Computed values

[HSEsol] ordered Si₀.₅Ge₀.₅O₂ [Cmmm, #65]: calculated largest energy gap near the Fermi level = 5.205 eV, calculated HOMO-LUMO energy gap ΔEHL = 5.205 eV
[DD-r²SCANH] Na₂ZnGeO₄ [Pc, #7], S replacing O (S_O) (site 1 of 4), 1 of 16 replaced: calculated largest energy gap near the Fermi level = 5.715 eV, calculated HOMO-LUMO energy gap ΔEHL = 5.715 eV
[hybrid DFT (HSE06)] Sc2InGaN4 [R3m], Cd substituting for In, 1 in 4: calculated largest energy gap near the Fermi level = 1.964 eV, calculated HOMO-LUMO energy gap ΔEHL = 0.000 eV
[vdW-DF3-opt1] K₃WO₃F₃ [R3, #146]: calculated largest energy gap near the Fermi level = 4.594 eV, calculated HOMO-LUMO energy gap ΔEHL = 4.594 eV; vs lab value: K3WO3F3 (monoclinic, Cm): band gap = 4.3 eV (298 K, minimum energy of interband transitions)
[DFT (r2SCAN)] ScInGaN₃ [P3m1, #156], neutral missing Sc atom (v_Sc) (site 1 of 2), supercell size: 36 atoms (remark: doubtful: the moment doesn't fit the electron count, so bands are partly filled on this k-mesh): calculated largest energy gap near the Fermi level = 0.306 eV, calculated HOMO-LUMO energy gap ΔEHL = 0.000 eV
[hybrid DFT (HSE06)] GaPO2S2 [P1], Sb substituting for S (site 1 of 2), 1 in 12: calculated largest energy gap near the Fermi level = 1.713 eV, calculated HOMO-LUMO energy gap ΔEHL = 1.713 eV, cell spin magnetic moment = 1 Bohr magnetons, highest spin magnetic moment among all atomic sites = 0.333 Bohr magnetons
[hybrid DFT (HSE06)] Lu₃Au₃Sb₄ [I4̄3d, #220], P replacing Sb (P_Sb), 1 of 16 replaced: calculated largest energy gap near the Fermi level = 1.016 eV, calculated HOMO-LUMO energy gap ΔEHL = 1.016 eV
[BEEF-vdW] double perovskite Sr2AlTaO6 [Fm-3m], Hg substituting for Al, 1 in 4 (remark: doubtful): calculated largest energy gap near the Fermi level = 2.657 eV
[mBJ] K₂BaMgP₂O₈ [P3̄m1, #164], Bi replacing P (Bi_P), 1 of 6 replaced: calculated largest energy gap near the Fermi level = 3.596 eV, calculated HOMO-LUMO energy gap ΔEHL = 3.474 eV
[hybrid DFT (HSE06)] YInAl2N4 [I-4]: calculated largest energy gap near the Fermi level = 3.000 eV, calculated HOMO-LUMO energy gap ΔEHL = 3.000 eV
[hybrid DFT (HSE06)] CdSiP₂ (cadmium silicon diphosphide) [I4̄2d, #122], Cr replacing Cd (Cr_Cd), 1 of 10 replaced: calculated largest energy gap near the Fermi level = 1.734 eV, calculated HOMO-LUMO energy gap ΔEHL = 1.734 eV, cell spin magnetic moment = 4 Bohr magnetons, highest spin magnetic moment among all atomic sites = 3.557 Bohr magnetons; vs lab value: undoped CdSiP2 (I-42d): band gap = 2.2 eV
[hybrid DFT (HSE06)] Sr₂CaSnTe₄ [P2/m, #10]: calculated largest energy gap near the Fermi level = 2.308 eV, calculated HOMO-LUMO energy gap ΔEHL = 2.308 eV
[hybrid DFT (HSE06)] ordered Sn₀.₂₅Ge₀.₇₅Se₂ [C2, #5]: calculated largest energy gap near the Fermi level = 2.544 eV, calculated HOMO-LUMO energy gap ΔEHL = 2.544 eV
[hybrid DFT (HSE06)] BaCaSbBr [R3̄m, #166], neutral missing Br atom (v_Br), supercell size: 32 atoms: calculated largest energy gap near the Fermi level = 2.240 eV, calculated HOMO-LUMO energy gap ΔEHL = 0.000 eV
[hybrid DFT (HSE06)] NaLuPd₆O₈ [Pm3̄, #200]: calculated largest energy gap near the Fermi level = 0.522 eV, calculated HOMO-LUMO energy gap ΔEHL = 0.522 eV
[DFT (r2SCAN)] CaV₂O₆ (calcium metavanadate) [C2/m, #12], Se replacing O (Se_O) (site 1 of 3), 1 of 36 replaced: calculated largest energy gap near the Fermi level = 1.903 eV, calculated HOMO-LUMO energy gap ΔEHL = 1.903 eV
[evGW0@r²SCAN] Ba₆HfO₈ [Fm3̄m, #225]: calculated largest energy gap near the Fermi level = 3.563 eV, calculated HOMO-LUMO energy gap ΔEHL = 3.563 eV
[SCAN0] InSe3 [P1], Bi substituting for Se (site 6 of 6), 2.78% Bi: calculated largest energy gap near the Fermi level = 1.854 eV, calculated HOMO-LUMO energy gap ΔEHL = 1.854 eV, cell spin magnetic moment = 1 Bohr magnetons, highest spin magnetic moment among all atomic sites = 0.378 Bohr magnetons
[HSE06+D3(BJ)] ZrBr₂I₂ [P1̄, #2], Ta replacing Zr (Ta_Zr), 1 of 6 replaced (remark: doubtful): calculated largest energy gap near the Fermi level = 1.478 eV
[DFT-PBEsol] LiAg₃Br₄ [I4̄2m, #121], Zn replacing Li (Zn_Li), 1 of 4 replaced: calculated largest energy gap near the Fermi level = 1.334 eV, calculated HOMO-LUMO energy gap ΔEHL = 0.000 eV
[HISS] stannite CZGeSe [I4̄2m, #121], Mn replacing Zn (Mn_Zn), 1 of 4 replaced: calculated largest energy gap near the Fermi level = 1.429 eV, calculated HOMO-LUMO energy gap ΔEHL = 1.429 eV, cell spin magnetic moment = 5 Bohr magnetons, highest spin magnetic moment among all atomic sites = 4.575 Bohr magnetons; vs lab value: undoped Cu2ZnGeSe4 (tetragonal): band gap = 1.63 eV
[evGW@r²SCAN] NaTi₂Cl₆ [P3̄1m, #162], neutral Na-on-Ti antisite (Na_Ti), supercell size: 27 atoms: calculated largest energy gap near the Fermi level = 3.862 eV
[B3PW91] BaRuSbO₆ [P312, #149]: calculated largest energy gap near the Fermi level = 2.107 eV, calculated HOMO-LUMO energy gap ΔEHL = 2.107 eV, highest spin magnetic moment among all atomic sites = 2.093 Bohr magnetons
[DFT-PBEsol] SnS₂ (stannic sulfide) [I4₁/amd, #141], Rh replacing Sn (Rh_Sn), 1 of 8 replaced: calculated largest energy gap near the Fermi level = 1.020 eV, calculated HOMO-LUMO energy gap ΔEHL = 0.000 eV; vs lab value: undoped SnS2 (hexagonal, P-3m1): band gap = 2.3 eV